Calculated properties

rhombohedral Co3IrTa2 (R-3m) / PET-OMat-S (machine-learned potential) / formation enthalpy -0.30 eV atom⁻¹
tetragonal BeMgSi2As4 (I-4) / HSE06 / computed bandgap energy 1.82 eV
Cu2AlTlSe4 (I-4) / r²SCAN (remark: without LO-TO splitting) / ω_max(Γ) 338 cm⁻¹
tetragonal Ca2SrBaO4 (P4/mmm) / HSE06 (remark: doubtful: it includes the strain energy of another functional's geometry) / mixing energy relative to BaSr3O4 and BaCa3O4 in the Pm-3m structure 15.56 meV per atom
hexagonal LuO (P63/mmc) / GGA-PBEsol / volume 12.7 A^3/atom
triclinic Al2K2SeS3 (P1) / PET-MAD-S 1.6 (machine-learned potential) / formation enthalpy -1.46 eV atom⁻¹
tetragonal CuYOSe (P4/nmm), 7.5 GPa / DD-PBE0 / computed bandgap energy 2.66 eV; vs experimental value: CuYOSe (tetragonal layered LaCuOS-type, P4/nmm) at ambient pressure: band gap = 2.58 eV (powder, diffuse reflectance)
tetragonal Ni3Sc2Ca (P4/mmm) / r²SCAN / mass per unit volume 5.012 g/cm^3 / mean nearest-neighbour distance 2.718 Å / lattice parameter along the a axis 3.208 Å / c lattice constant 9.851 Å / avg. 1NN shell distance (Ni site) 2.938 Å
trigonal In3CuCo (P3m1), under biaxial strain of +2% in the (11-20) plane / GGA-PBEsol / electron-phonon coupling strength λ 0.168 / electronic mean free path at room temperature 14.78 nm
hexagonal Al3Sr2Ge (P-6m2) / r²SCAN / DOS within ~0.2 eV of EF 0.418 states/eV per atom / direction-averaged Drude plasma frequency 3.429 eV / in-plane Drude plasma frequency 4.030 eV / intraband plasma energy for polarisation parallel to the c axis 1.666 eV / ⟨ρλ⟩ (orientational average) 23.17 10⁻¹⁶ Ω m² / product of resistivity and electron mean free path in the ab plane 17.02 10⁻¹⁶ Ω m²
monoclinic GeSnS2 (C2/m) / r²SCAN / average distance from the Ge site to its 6 nearest neighbors 2.757 Å
hcp Cd, -1.5% uniaxial strain parallel to [11-20] / MACE-MPA-0 (machine-learned potential) / wavenumber of the lowest-lying optical phonon at the Brillouin zone centre (negative if imaginary) 28.35 cm⁻¹
PN2F5 (Immm) / TASK / CBM effective mass 1.79 m₀
monoclinic V4C3 (C2/m) / PET-MAD-S 1.6 (machine-learned potential) / bulk modulus K 225 GPa
monoclinic Bi3AgO6 (P2/m) / LDA / formation enthalpy -0.98 eV atom⁻¹
triclinic Sn3Zn4GeN8 (P1), 15 GPa / r2SCAN+D3(BJ)-ATM / volume 11.9 A^3/atom